First-principles data

compound  symmetry  case  functional  atomic volume [Å3/atom]  lab value
ordered CuAlSe0.5S0.5Te  C2  ε_[010] = +3%, uniaxial  DFT-r2SCAN  23.7  -
Hf5Co  P4/mmm  -  DFT-HSE06  20.2  -
V4SiSe8  F-43m  -  DFT-r2SCAN  20.0  -
Ge4Si3C  Pm  -1.2% biaxial strain in the (100) plane  DFT-r2SCAN  18.3  -
InGa2AlSb4  I-4  -  PET-OMat-S (machine-learned potential)  31.6  -
ScY2MgP  P4/mmm  -  DFT-HSE06  28.1  -
In3Se2SF3  R32  -  optPBE-vdW  19.3  -
Ir2Cu2Rh  C2/m  -  PET-OMat-S (machine-learned potential)  13.6  -
AgGaSnS4  I-4  -  DFT-PBEsol  23.3  -
ordered Hf0.5Zr0.5IrAs  P-4m2  -  revPBE0  19.0  -
AlNi2Ti  Fm-3m  -  rVV10  12.9  -
ordered In0.5Ga0.5O  R-3m  -  N12  12.6  -
AlCaSr2  P4mm  -  vdW-DF-C09  36.7  -
CuAl2Ta  P4/mmm  -  DFT-r2SCAN  14.7  -
Sc3PdNi2  P4/mmm  -  vdW-DF3-opt2  16.1  -
BPO4  F-43m  -  DFT-r2SCAN  13.3  BPO4 (P3121): volume 9.48 Å³/atom (diffraction)